Computed values

A 2D form of β-InSe (layer count 3) was studied in LDA (VWN), where its theoretical band gap equals 0.65 eV. Experimentally, InSe (P63/mmc) has a band gap of 1.34 eV (as the energy of the lowest free exciton, at 17 K, by optical absorption, on a single crystal).